Formula	Space group	Case	measured	Theory	Remark	Computed minimum direct band gap [eV]
CaAs2O6	P-31m	-	-	PBEsol	-	3.721
InGa2Al2N5	R3m	-	-	r2SCAN	-	1.278
Sr2WCO6	P-1	-	-	vdW-DF-cx	-	1.394
SrTeO4	P2/c	-	-	DD-r²SCANH	-	5.027
CdHgSSe	R3m	-	-	r²SCAN+SOC	doubtful: the gap is so narrow that the bands may be crossed or inverted	0.052
Sr2Ca2Mg2AsP3	Cm	shear strain of +2.25% between the [001] and [010] directions	-	LDA	-	1.254
InGa3Te3S	P3m1	pressure: 0.5 GPa	-	DD-PBE0	-	1.149
rock salt cesium fluoride	Fm-3m	uniaxially strained by +1.6% along [001]	-	WC	-	5.694
Ga3B4P7	I-4m2	-	-	HSE06	-	1.108
Cu2CdGeSSe3	Cm	pressure: 3 GPa	-	LAK	-	0.748
ScGaAl2N4	Cmmm	uniaxially strained by -1.5% along [100]	-	B1WC	-	3.541
In5GaAs6	P-4m2	-	-	HSE06	-	0.501
NaLa2TaS4O2	P1	-	-	r2SCAN	-	1.899
α-bismuth oxide	-	pressure: 15 GPa	Bi2O3 (β, tetragonal, P-421c) at ambient pressure: band gap = 2.58 eV	HSE06	-	3.105
MgZnO2	R3m	pressure: 4 GPa	MgZnO2 (alloy, P63mc): band gap = 4.5 eV (film)	CAM-B3LYP	-	6.676
AlVO4	F-43m	-	-	GW (G0W0@HSE06)	-	7.301